Simulation summary

[DFT (r2SCAN)] Sc2CoRh3Sn2 (Fmmm): average volume per atom = 16.1 Å^3/atom
[mBEEF] CoCu3Al6 (P3m1): average volume per atom = 14.0 Å^3/atom
[DFT (PBEsol)] pyrite-type PtP2 (Pa-3): average volume per atom = 15.4 Å^3/atom; vs lab value: volume 15.40 Å³/atom (diffraction)
[DFT (r2SCAN)] Li2PbSnO4 (P-6m2): average volume per atom = 14.4 Å^3/atom
[rev-vdW-DF2] Sb2STe2 (R-3m): average volume per atom = 29.7 Å^3/atom
[PET-OMat-S (machine-learned potential)] Ta2RhAuCo2Cd2 (P-4m2): average volume per atom = 15.9 Å^3/atom
[rev-vdW-DF2] In2Te (Cmcm): average volume per atom = 32.1 Å^3/atom
[MACE-MPA-0 (machine-learned potential)] LaNiNb2O7Cl (P4/mmm): average volume per atom = 15.3 Å^3/atom
[DFT (PBEsol)] Hf3InO (Cmcm): average volume per atom = 17.3 Å^3/atom
[GFN1-xTB (tight binding)] Rh (Fm-3m), +1% uniaxial strain along [110]: average volume per atom = 14.3 Å^3/atom; vs lab value: unstrained Rh (Fm-3m): volume 13.75 Å³/atom (diffraction)
[DFT (r2SCAN)] mercury(II) sulfide (HgS) (R3m): average volume per atom = 26.2 Å^3/atom; vs lab value: HgS (F-43m): volume 25.05 Å³/atom (diffraction)
[DFT (r2SCAN)] USb2 (Pa-3): average volume per atom = 35.0 Å^3/atom; vs lab value: USb2 (P4/nmm): volume 26.59 Å³/atom (diffraction)
[PET-OMat-S (machine-learned potential)] Cr6IrRh (Pm-3), -2% biaxial strain in the (001) plane: average volume per atom = 12.2 Å^3/atom
[rev-vdW-DF2] Hf4SnS4Se6 (P3m1), +2% uniaxial strain along [1-100]: average volume per atom = 24.3 Å^3/atom
[DFT (PBEsol)] VFe2Pt2 (C2/m), +2% uniaxial strain along [010] (remark: doubtful): average volume per atom = 13.2 Å^3/atom
[vdW-DF-cx] chalcopyrite CuBSe2, -4.5% biaxial strain in the (001) plane: average volume per atom = 16.0 Å^3/atom